Li10Sc3TeBr17 [I-4c2] / r2SCAN, of the electrons alone, at long wavelengths / refraction index 1.912 / optical birefringence 0.116
cubic aluminium vanadate [Fd-3m] / r2SCAN, of the electrons alone, at long wavelengths / refraction index 2.005 / optical birefringence 0.000
rhombohedral lanthanum scandate [R3c] / r2SCAN, of the electrons alone, at long wavelengths / refraction index 2.157 / optical birefringence 0.091 [experiment: LaScO3 (Pnma): refractive index = 2.11 (film, ellipsometry at 400 nm)]
monoclinic cesium yttrium actinium sulfide (Cs<sub>2</sub>YAcS<sub>4</sub>) [P2/m] / PBEsol, of the electrons alone / refraction index 2.223 / optical birefringence 0.170
monoclinic sodium titanium oxide (Na<sub>2</sub>TiO<sub>3</sub>) [C2/m] / HSE06, of the electrons alone, at long wavelengths / refraction index 1.844 / optical birefringence 0.306
hexagonal Bi<sub>4</sub>Si<sub>9</sub>O<sub>24</sub> [P-6] / r2SCAN, of the electrons alone, at long wavelengths / refraction index 1.756 / optical birefringence 0.058
α-BiBO [C2] / r2SCAN, of the electrons alone, at long wavelengths / refraction index 1.820 / optical birefringence 0.166 [experiment: refractive index = 1.917 (single crystal, at 1064 nm, greatest principal value, 298 K)]
TlScO2 [Pmmn] / r2SCAN, of the electrons alone, at long wavelengths / refraction index 2.530 / optical birefringence 0.288
triclinic yttrium titanium molybdenum oxide (Y<sub>2</sub>Ti<sub>3</sub>MoO<sub>12</sub>) [P-1] / r2SCAN, of the electrons alone, at long wavelengths / refraction index 2.261 / optical birefringence 0.113
trigonal Al<sub>2</sub>TeO<sub>6</sub> [P-31m] / r2SCAN, of the electrons alone / refraction index 1.933 / optical birefringence 0.008
cubic calcium zirconium oxide (Ca<sub>6</sub>ZrO<sub>8</sub>) [Fm-3m] / r2SCAN, of the electrons alone, at long wavelengths / refraction index 1.850 / optical birefringence 0.000
orthorhombic trisodium borate [Cmc2<sub>1</sub>] / r2SCAN, of the electrons alone, at long wavelengths / refraction index 1.535 / optical birefringence 0.068
tetragonal barium strontium titanium oxide (BaSr<sub>2</sub>TiO<sub>5</sub>) [P4/mmm] / r2SCAN, of the electrons alone, at long wavelengths / refraction index 2.081 / optical birefringence 0.038
KAcO2 [P63/mmc] / r2SCAN, of the electrons alone, at long wavelengths / refraction index 1.834 / optical birefringence 0.175
trigonal K<sub>2</sub>NaLiS<sub>2</sub>O<sub>8</sub> [P3] / r2SCAN, of the electrons alone, at long wavelengths / refraction index 1.529 / optical birefringence 0.009
rhombohedral lithium yttrium oxide (LiYO<sub>2</sub>) [R-3m] / r2SCAN, of the electrons alone / refraction index 1.898 / optical birefringence 0.185